First-principles data

As measured, HfO2 (phase not stated) has a density of 10.2 g/cm³. LDA predicts that anatase hafnium oxide has a D_calc of 8.632 g/cm3, an average nearest-neighbour interatomic distance of 2.034 angstrom, an a-axis length of 3.946 angstrom, a length of lattice vector c of 10.40 angstrom and a minimum distance from Hf to any other atom of 2.034 angstrom.

PBE predicts that ZnHg5S6 (Pm, monoclinic) has a D_calc of 6.803 g/cm3, an average nearest-neighbour interatomic distance of 2.512 angstrom, an a-axis length of 7.228 angstrom, a cell parameter along the b axis of 4.159 angstrom, a length of lattice vector c of 10.24 angstrom and a lattice parameter β (conventional cell) of 90.24 deg.

Experimentally, unstrained NdS (cubic, Fm-3m) has a density of 6.36 g/cm³. PBE predicts that NdS (Fm-3m) (+2% biaxial strain in the (001) plane) has a D_calc of 5.840 g/cm3, an average nearest-neighbour interatomic distance of 2.882 angstrom, a shortest S–X distance (X in the first shell) of 2.882 angstrom, a largest S–ligand distance in the first coordination shell of 2.949 angstrom and a strain perpendicular to the (001) plane of -0.346 %.

PBE predicts that HfWO5 (I4mm) has a D_calc of 5.359 g/cm3, an average nearest-neighbour interatomic distance of 1.879 angstrom, an a-axis length of 5.322 angstrom, a length of lattice vector c of 9.676 angstrom and an average distance from the Hf site to its 5 nearest neighbors of 2.017 angstrom.

As measured, BaRuO3 (Pm-3m) has a = 4.006 Å (powder X-ray diffraction). PBE predicts that 3C-barium ruthenate has a D_calc of 7.145 g/cm3, an average nearest-neighbour interatomic distance of 2.194 angstrom, an a-axis length of 4.053 angstrom and an average distance from the Ba site to its 12 nearest neighbors of 2.866 angstrom.

PBE predicts that Nb2Cu3Ag (R-3m, rhombohedral) has a D_calc of 8.957 g/cm3, an average nearest-neighbour interatomic distance of 2.642 angstrom, an a-axis length of 4.989 angstrom, a length of lattice vector c of 12.49 angstrom and an average distance from the Cu site to its 12 nearest neighbors of 2.729 angstrom.

PBEsol predicts that TiNbCu4Al2 (Pmm2, orthorhombic) has a D_calc of 6.788 g/cm3, an average nearest-neighbour interatomic distance of 2.624 angstrom, an a-axis length of 3.741 angstrom, a cell parameter along the b axis of 3.797 angstrom, a length of lattice vector c of 7.732 angstrom and an average distance from the Cu site to its 12 nearest neighbors of 2.671 angstrom.

r²SCAN predicts that B2 CoGa (Pm-3m) (-1.5% biaxial strain in the (001) plane) has a D_calc of 9.361 g/cm3, an average nearest-neighbour interatomic distance of 2.457 angstrom, a shortest Co–X distance (X in the first shell) of 2.457 angstrom, a largest Co–ligand distance in the first coordination shell of 2.457 angstrom and a strain perpendicular to the (001) plane of 2.275 %.

PBEsol gives Nd2PtO4 (Fmmm) a D_calc of 9.156 g/cm3, an average nearest-neighbour interatomic distance of 2.030 angstrom, an a-axis length of 5.457 angstrom, a cell parameter along the b axis of 5.509 angstrom, a length of lattice vector c of 13.21 angstrom and an average distance from the Pt site to its 4 nearest neighbors of 1.939 angstrom.

PBE predicts that HfZr3Se8 (I-42m, tetragonal) has a D_calc of 6.151 g/cm3, an average nearest-neighbour interatomic distance of 2.656 angstrom, an a-axis length of 6.576 angstrom, a length of lattice vector c of 13.54 angstrom and an average distance from the Se site to its 2 nearest neighbors of 2.692 angstrom.

Experiment gives Y2O3 (cubic, Ia-3) a density of 5.031 g/cm³. PBE predicts that A-type yttrium oxide has a D_calc of 5.449 g/cm3, an average nearest-neighbour interatomic distance of 2.280 angstrom, an a-axis length of 3.670 angstrom, a length of lattice vector c of 5.901 angstrom and a minimum distance from Y to any other atom of 2.205 angstrom.

In the lab, AuSn2 (ε, orthorhombic, Pbca) shows a density of 10.07 g/cm³. PBEsol predicts that AuSn2 (I4/mmm) has a D_calc of 10.47 g/cm3, an average nearest-neighbour interatomic distance of 2.984 angstrom, an a-axis length of 3.264 angstrom, a length of lattice vector c of 12.93 angstrom and an average distance from the Au site to its 12 nearest neighbors of 3.078 angstrom.

PBEsol gives InAlP2 (P-4m2, tetragonal) a D_calc of 3.724 g/cm3, an average nearest-neighbour interatomic distance of 2.419 angstrom, an a-axis length of 4.005 angstrom, a length of lattice vector c of 5.664 angstrom and an average distance from the Al site to its 4 nearest neighbors of 2.383 angstrom.

In the lab, Co2MnSi (Fm-3m) shows a = 5.659 Å (single crystal, 298 K, single-crystal X-ray diffraction). PBEsol predicts that Heusler Co2MnSi has a D_calc of 7.770 g/cm3, an average nearest-neighbour interatomic distance of 2.407 angstrom, an a-axis length of 5.558 angstrom and an average distance from the Mn site to its 8 nearest neighbors of 2.407 angstrom.

As measured, PtBi (P63/mmc) has a = 4.315, c = 5.49 Å (NiAs type). PBE predicts that NiAs-type platinum monobismuthide has a D_calc of 14.23 g/cm3, an average nearest-neighbour interatomic distance of 2.847 angstrom, an a-axis length of 4.420 angstrom, a length of lattice vector c of 5.574 angstrom and an average distance from the Pt site to its 8 nearest neighbors of 2.877 angstrom.

As measured, CuCl (P63mc) has a = 3.91, c = 6.42 Å (wurtzite, high-temperature phase). As measured, CuCl (F-43m) has a density of 4.1 g/cm³. PBEsol predicts that β-copper(I) chloride has a D_calc of 4.426 g/cm3, an average nearest-neighbour interatomic distance of 2.275 angstrom, an a-axis length of 3.721 angstrom, a length of lattice vector c of 6.196 angstrom and an average distance from the Cl site to its 4 nearest neighbors of 2.294 angstrom.